Simulation summary

crystal  symmetry  theory  remark  volume per atom [Å³ per atom]  experimental value
BaSr5O6  C2/m  rigid-ion Morse (force field)  -  17.6  -
ReSeTe  F-43m  PBEsol  -  21.9  -
SrPd2Bi  Pmmn  PBEsol  -  23.7  -
BaLa2Zn3  P4/mmm  PET-OMAD-S (machine-learned potential)  doubtful: it relaxed to a cell whose proportions differ from the given one's by over 8%  26.9  -
Y2Fe2CSi2  C2/m  r2SCAN  -  15.3  -
CsHSe  P21/m  HSE06  -  35.2  -
Nb3Rh  Pm-3n  PBEsol  -  16.6  volume = 16.73 Å³/atom (diffraction)
In4GaScN6  Pmm2  HSE06  -  14.6  -
Ni3Fe3Cu2  Cmmm  r2SCAN  -  11.3  -
FeSbSe  P21/c  SevenNet-l3i5 (machine-learned potential)  -  18.3  -
La2Co2GeSi  P4mm  HSE06  doubtful: it relaxed to a cell whose proportions differ from the given one's by over 8%  21.6  -
GaAlIn3BP6  Cm  PBEsol  -  20.9  -
Na7LiO8  C2/m  SevenNet-l3i5 (machine-learned potential)  -  12.3  -
FePd4CoPt3  Cm  MACE-MPA-0 (machine-learned potential)  -  14.8  -
IrNiCuAg4  Cm  HISS  -  15.1  -
Cs2SrMgBi2  P-4m2  PET-MAD-S 1.6 (machine-learned potential)  -  44.7  -
MoReS4  Cm  rVV10  -  18.5  -
SnGe3S2Se2  R3m  PET-OMat-S (machine-learned potential)  -  23.7  -
HfMoN  P4/nmm  r2SCAN+D3(BJ)-ATM  -  13.1  -
In2Te  C2/m  MACE-MPA-0 (machine-learned potential)  -  32.0  -
YCo2Si2  I4/mmm  r2SCAN  -  14.4  -
Zn2GePbAs4  Fmm2  PET-MAD-S 1.6 (machine-learned potential)  -  24.5  -
Hf4Ti2Si3Ge  Amm2  HSE06  -  17.3  -
Ba4Au3  R-3m  r2SCAN  -  36.3  -